First-principles data

We ran r2SCAN meta-GGA on SrZn3 in R-3m and found that its in-plane ρλ product is 9.821 10⁻¹⁶ Ω m² and its product of resistivity and electron mean free path along the c direction is 29.08 10⁻¹⁶ Ω m².
We ran HSE06 hybrid DFT on Pb₆S₅Se in C2/m, #12 and found that its calculated minimum direct band gap is 0.725 eV.
We ran r²SCAN+D3(BJ)+SOC on coloradoite (HgTe) (under biaxial strain of +1% in the (110) plane) and found that its energy relative to the unstrained structure is 1.421 meV per atom and its average in-plane stress (σxx + σyy)/2 (tensile > 0) is 0.669 GPa.
We ran DFT-LDA on Cu₂PtZr in Cmcm, #63 and found that its calculated band-gap energy is 0.00 eV.
When RhPtNi2Ge2 in P4mm is calculated with DFT (PBEsol), the volume per atom is 13.1 Å³/atom.
We ran HSE06 hybrid DFT on CdFrCl₃ in Pm-3m, #221 (sheared by +0.75% between the [110] and [001] axes) and found that its calculated band-gap energy is 3.10 eV.
We ran WC on Mg2ZrS4 in C2/m (remark: doubtful: it includes the strain energy of another functional's geometry) and found that its formation energy per atom is -1.44 eV per atom.
When ZnHg4SSe4 in Imm2 is calculated with PET-MAD-S 1.6 (machine-learned potential) (remark: without LO-TO splitting), the highest-frequency Γ mode without LO–TO splitting is 250 cm-1.
When Mo₅Sc in C2/m, #12 is calculated with HSE06 hybrid DFT, the lowest zone-center optical phonon frequency (negative if imaginary) is 144.9 cm-1.
We ran evGW0@r²SCAN on Li3PSe4 in Pmn21 (at 6 GPa) and found that its calculated band-gap energy is 3.59 eV.
When RhNb₃ in Pm-3n, #223 is calculated with DFT-LDA, the volume per atom is 16.4 Å³/atom. Experiment gives it a volume of 16.73 Å³/atom (diffraction).
We ran DFT-LDA on IrRbKCsH₆ in F-43m, #216 and found that its lowest zone-center optical phonon frequency (negative if imaginary) is 82.76 cm-1, its one-third of the trace of the high-frequency dielectric tensor is 3.798, its n_avg (long-wavelength limit, mean over directions) is 1.949 and its double refraction (ne − no) is 0.000.
When MoS₃ in Imma, #74 (+2% (001) biaxial strain, out-of-plane dimension fixed) is calculated with r2SCAN meta-GGA, the average distance from each atom to its closest neighbor is 2.260 angstrom, the minimum first-shell coordination distance d_min of Mo is 2.333 angstrom and the longest Mo–X distance (X = first-shell neighbor) is 2.434 angstrom.
We ran SevenNet-0 (machine-learned potential) on Hf4PdCu in P4/mmm and found that its Hill shear modulus is 24.22 GPa, its VRH Young's modulus is 68.40 GPa, its elastic tensor component C11 is 164.8 GPa, its elastic tensor component C12 is 118.2 GPa, its elastic tensor component C13 is 111.6 GPa and its elastic tensor component C33 is 157.5 GPa.
We ran DD-r²SCANH+SOC on BeMgCd₄Se₅Te in Cm, #8 and found that its calculated band-gap energy is 2.12 eV.
We ran DFT (PBEsol) on Zn₂As₃Br in C2/c, #15 (remark: without LO-TO splitting) and found that its highest-frequency Γ mode without LO–TO splitting is 269 cm-1.